Q: What does PW91 give for ditungsten nitride [#162] (+2% biaxial strain in (0001), no Poisson relaxation) (remark: doubtful)?
A: The N(E) within ~0.2 eV of EF is 0.501 states/eV per atom.

Task: estimate the r2SCAN meta-GGA result for CsS2O6 [Fd-3m].
Answer: E_form -0.67 eV per atom

Task: estimate the DFT-LDA result for mercury monochloride [#225].
Answer: N(E) within ~0.2 eV of EF 0.576 states/eV per atom and average Fermi velocity 5.999 10⁵ m/s

Task: estimate the r2SCAN meta-GGA result for EuSiCO [P3m1].
Answer: N(E) within ~0.2 eV of EF 0.832 states/eV per atom, average Fermi velocity 1.762 10⁵ m/s, spin polarization P close to the Fermi level 65.58 % and max. atomic spin moment ms 6.133 μB

Q: What does DFT-LDA give for MnAl₃N [#123]?
A: The magnetization M is 0.58 μB per atom.

Q: What does DFT (PBEsol) give for ordered Zn₀.₅Hg₀.₅S [#115]?
A: The V/N is 22.2 Å^3/atom.

Q: What does DFT (PBEsol) give for MgNi₂P [#62] (uniaxial strain ∥ [001]: +0.5%)?
A: The N(E) within ~0.4 eV of EF is 0.384 states/eV per atom, the energy difference ΔE with respect to the unstrained lattice is 0.145 meV per atom and the uniaxial tensile stress (negative in compression) is 0.650 GPa.

Task: estimate the DFT (PBE) result for copper(I) chromite [#12].
Answer: average Cu-site bond length (6 nearest neighbors) 2.588 Å

Task: estimate the SCAN result for HfTiCSi [Pmn21].
Answer: N(E) within ~0.2 eV of EF 0.425 states/eV per atom

Measurements on Ni3Fe (Pm-3m) find a saturation moment per atom of 1.22 μB (single crystal, 300 K, atomically ordered, volume magnetization).
Q: What does SCAN give for awaruite (Ni₃Fe)?
A: The magnetization M is 1.32 μB per atom.

Q: What does PET-OMat-S (machine-learned potential) give for Sr2TiMnO6 [P4/mmm] (remark: not the ground state; without LO-TO splitting)?
A: The highest phonon wavenumber at q = 0 (without LO–TO splitting) is 656 1/cm.

In experiments on CdO (rocksalt, Fm-3m), the highest zone-centre phonon is 262 cm⁻¹ (infrared measurements).
Q: What does DFT (PBEsol) give for CdO [P42/mnm] (remark: without LO-TO splitting)?
A: The highest phonon wavenumber at q = 0 (without LO–TO splitting) is 489 1/cm.